Computed values

HISS predicts that the (100) surface of NaNpCO5 in Pmn21 (9.7 Å film) has a net magnetic moment μ of 0.2 μB/atom.
DFT (LDA) predicts that a Pt2Ni5(001) slab in I4/mmm (12.0 Å thick film) has a net magnetic moment μ of 0.5 μB/atom.
HISS gives the (010) surface of BiMnSe3 in P21/m (5.5 Å film) a net magnetic moment μ of 0.7 μB/atom.
v2-sregTM predicts that a CoPt2Cu(100) slab in I4/mmm (3.8 Å thick film) has a net magnetic moment μ of 0.7 μB/atom.
DFT (PBEsol) predicts that UAsS in P4/nmm has a net magnetic moment μ of 0.7 μB/atom. Experiment gives it a saturation moment per atom of 0.39 μB (4.2 K, spontaneous moment from easy-axis magnetisation).
DFT (r2SCAN) predicts that a 2D form of CaMnCl6 in C2 (2 layers thick) has a net magnetic moment μ of 0.4 μB/atom.
BEEF-vdW predicts that a (110) film of VMnAl2 (about 12 Å thick) (remark: doubtful) has a net magnetic moment μ of 0.2 μB/atom.
DFT (r2SCAN) gives a Fe5As(010) slab in Cmmm (17.8 Å thick film) a net magnetic moment μ of 2.3 μB/atom.
optB86b-vdW predicts that Cr2Pd4AgAu in I4/mmm has a net magnetic moment μ of 0.9 μB/atom.
HISS predicts that a MoBiF6(10-10) slab in R-3 (4.9 Å thick film) has a net magnetic moment μ of 0.4 μB/atom.
DFT (LDA) gives a (101)-oriented film of Fe2Co2Pd (approximately 11 Å thick, indexed in the ordered unit cell, with Pt on the outermost Co sites) (remark: doubtful: the cells may differ in a second way, such as a distortion that only some of them made, so their differences needn't come from the stated change) a net magnetic moment μ of 1.7 μB/atom.
DFT (PBEsol) gives a MnAuAg(100) slab in I4mm (5.0 Å thick film) a net magnetic moment μ of 1.4 μB/atom.
DFT (PBEsol) gives a (10-10)-oriented film of Sc3As2S (~10 Å thick ({211} of the parent cubic lattice), outermost Sc replaced by Er) a net magnetic moment μ of 0.3 μB/atom.
DFT (PBEsol) gives Ni3Pt3Al2 in Fmmm a net magnetic moment μ of 0.1 μB/atom.
DFT (LDA) predicts that La2Fe4AsPN2 in Amm2 has a net magnetic moment μ of 0.8 μB/atom.
DFT (PBEsol) gives a VPd2Cu(110) slab in P4/mmm (3.8 Å thick film) a net magnetic moment μ of 0.4 μB/atom.
DFT (r2SCAN) gives the (010) surface of La2ScTiO6 in P21/c (8.5 Å film) a net magnetic moment μ of 0.1 μB/atom.
DFT (r2SCAN) predicts that Ti2MoMn3 in P4/mmm has a net magnetic moment μ of 0.1 μB/atom.
hybrid DFT (HSE06) predicts that a Nb2V2CN3(11-20) slab in P3m1 (5.8 Å thick film) has a net magnetic moment μ of 0.4 μB/atom.
hybrid DFT (HSE06) predicts that the (111) surface of Tl2ReCl6 in Fm-3m (5.6 Å film) (remark: not the ground state) has a net magnetic moment μ of 0.3 μB/atom.
DFT (r2SCAN) predicts that a (110)-oriented film of MgCo3Al2 (about 8 Å thick, with gallium in place of the outermost aluminum) has a net magnetic moment μ of 0.7 μB/atom.
DFT (PBEsol) predicts that a Fe2Pt2Pd5(100) slab in C2/m (8.2 Å thick film) has a net magnetic moment μ of 1.0 μB/atom.
DFT (r2SCAN) predicts that the (110) surface of Hf3TaMn4 in P4/mmm (4.4 Å film) has a net magnetic moment μ of 1.1 μB/atom.
HSE12 predicts that a FeCo6Pd(11-20) slab in P3m1 (5.0 Å thick film) (remark: doubtful: the run may have ended in a false, metastable or unconverged electronic or spin state) has a net magnetic moment μ of 2.0 μB/atom.